Calculations on TiTaO4 [#13] with PBEsol (remark: without LO-TO splitting) yield a maximum zone-center phonon frequency (no LO-TO splitting) of 729 1/cm.
Calculations on monoclinic perovskite bismuth manganite [#15] (ferromagnetic) with PBEsol yield a net magnetization of 0.80 μ_B/atom. In the lab, BiMnO3 (monoclinic distorted perovskite, C2/c) shows a saturation moment per atom of 0.784 μB (magnetization).
Calculations on Pb5SSe3Te [#160] with HSE06 yield a calculated band-gap energy of 0.90 eV.
With r²SCAN, we obtain for Ba2CuSi2O7 [P-421m] (at 6 GPa) a mean atomic volume of 14.4 Å^3/atom. In the lab, Ba2CuSi2O7 (P-421m) at ambient pressure shows a volume of 15.19 Å³/atom (diffraction).
Calculations on Cu3BiS4 [P-43m] with HSE06 (remark: doubtful: it includes the strain energy of another functional's geometry) yield an E_form of -0.21 eV atom⁻¹.
Calculations on FePtAl2 [#123] with HSE06 yield an elastic stiffness c13 of 131.8 GPa, an elastic stiffness c33 of 381.8 GPa, an elastic stiffness c44 of 127.3 GPa, a ν_VRH of 0.283, an isotropic aggregate V_P of 5.880 km s⁻¹ and a shear sound speed (polycrystalline) of 3.235 km s⁻¹.
Calculations on Sc2InAl2N5 [P-1] with PBEsol yield a calculated smallest direct gap of 2.050 eV.
With LDA, we obtain for IGZO [#160] a calculated band-gap energy of 1.13 eV. When InGaZnO4 (phase not stated) is measured, the band gap is 3.4 eV.
Calculations on Mg4SnSiO8 [P3m1] (+2% uniaxial strain along [1-100], other dimensions held) with TASK yield a calculated smallest direct gap of 4.630 eV.
With SevenNet-0 (machine-learned potential), we obtain for HfCuZn [#189] a Voigt–Reuss–Hill shear modulus of 17.13 GPa, a modulus of elasticity (Hill average) of 49.36 GPa, an elastic stiffness c11 of 164.7 GPa, an elastic stiffness c12 of 118.6 GPa, an elastic stiffness c13 of 135.7 GPa and an elastic stiffness c33 of 139.8 GPa.
With PBEsol, we obtain for MnP-type MoAs [Pnma] a mean atomic volume of 15.9 Å^3/atom.
Calculations on SnSi7C8 [#160] (+1% biaxial strain parallel to (0001)) with PET-MAD-S 1.6 (machine-learned potential) yield an E_strain of 3.489 meV per atom and a mean in-plane stress (negative in compression) of 4.989 GPa.